PBE run on anti-ThCr2Si2-type Ce2BiO2 (I4/mmm) finished: volume = 21.3 Å³/atom; vs experiment: volume 22.35 Å³/atom (diffraction)
PET-OMAD-S (machine-learned potential) run on CoNi2Si6 (Immm, No. 71), Cu_Si (next to 2 Co and 2 Ni), substitution level 1/24 finished: substitution energy = 0.47 eV
GLLB-SC run on CO2, (0001) film, about 8 Å thick, with Se for the outermost O finished: theoretical band gap = 2.77 eV
rSCAN run on ordered HgTe0.25Se0.75 (P-43m, No. 215) (remark: doubtful: it includes the strain energy of another functional's geometry) finished: energy of mixing from HgTe and HgSe in the F-43m structure = 8.082 meV/atom
LDA run on B33 ZrNi finished: density of states within about 0.2 eV of the Fermi level = 0.693 states/eV per atom, mean Fermi velocity = 3.143 10⁵ m/s
TPSS run on Zn2PBr (P3m1, No. 156) (remark: doubtful: it includes the strain energy of another functional's geometry) finished: energy of formation = -0.37 eV/atom
EAM (force field) run on CuAl2-type Ta2Ni finished: volume = 15.4 Å³/atom; vs experiment: volume 15.69 Å³/atom (diffraction)
r2SCAN run on Pb4SnS2Te3 (R-3m, No. 166), (11-20)-oriented surface, 6.6 Å slab finished: surface energy = 0.45 J/m2
r2SCAN run on Pb4S2SeTe (R3m, No. 160), (11-20)-oriented surface, 8.8 Å slab (remark: doubtful: it includes the strain energy of another functional's geometry) finished: surface energy = 0.27 J/m2
PBE run on RuNiGe2 (P4/mmm, No. 123), (110)-oriented surface, 8.6 Å slab finished: work function = 4.58 eV
LDA run on 2H-lead(II) iodide, free-standing 2D crystal, 2-layer slab finished: mean electron mass = 0.24 m_e
PBEsol run on TaMoN2 (Imm2, No. 44), (100)-oriented surface, 4.3 Å slab finished: work function = 4.00 eV
PBEsol run on HfMoCN (P3m1, No. 156), neutral C_N, supercell of 36 atoms finished: density of states within about 0.4 eV of the Fermi level = 0.372 states/eV per atom
PBEsol run on ordered W0.5Mo0.5Al5 (P312, No. 149), neutral V_Al (site 3 of 5), supercell of 36 atoms finished: density of states within about 0.4 eV of the Fermi level = 0.287 states/eV per atom
PBE+D3 run on Ga5AlAs6 (P3m1, No. 156), Zn_Ga (site 3 of 5), substitution level 1/20 (remark: doubtful) finished: net spin moment of the cell = 0.308 μB, largest spin moment on one atom = 0.047 μB
WC run on TiVSi4 (P21/m, No. 11) finished: density of states within about 0.4 eV of the Fermi level = 0.503 states/eV per atom
RPBE run on W2AuAl5 (P4/mmm, No. 123), Zn_Au, substitution level 1/4 (remark: doubtful: it includes the strain energy of another functional's geometry) finished: substitution energy = -0.98 eV
AM05 run on LiBiBa6N2 (P-6m2, No. 187) finished: highest zone-centre vibration of the computed cell = 418.5 cm⁻¹, energy of mixing from LiBa3N and BiBa3N in the P63/mmc structure = 38.35 meV/atom
LDA run on ordered Ga0.5Al0.5As (Pmn21, No. 31), (100)-oriented surface, 8.1 Å slab (remark: doubtful: it includes the strain energy of another functional's geometry) finished: surface energy = 0.84 J/m2
PBE run on α-quartz SiO2 (P3121), (0001) surface, 16.4 Å film finished: theoretical smallest direct gap = 3.907 eV; vs experiment: bulk SiO2 (P42/mnm): optical gap 8.75 eV (single crystal, 290 K, optical absorption threshold)
r²SCAN+D3(BJ) run on epsilon-gallium selenide finished: theoretical widest gap near the Fermi level = 1.451 eV, theoretical gap between filled and empty levels = 1.451 eV; vs experiment: band gap 2.0 eV (300 K)
PBE run on PdAu (R-3m, No. 166), (11-20)-oriented surface, 5.6 Å slab finished: work function = 5.14 eV
PBE+D3(BJ) run on ordered HfSe1.5Te0.5 (P3m1, No. 156) finished: density of states within about 0.4 eV of the Fermi level = 0.174 states/eV per atom
PET-MAD-S 1.6 (machine-learned potential) run on AgCu5Sn2 (Pmm2), Li substituting for Ag, 1 in 4 finished: substitution energy = -0.82 eV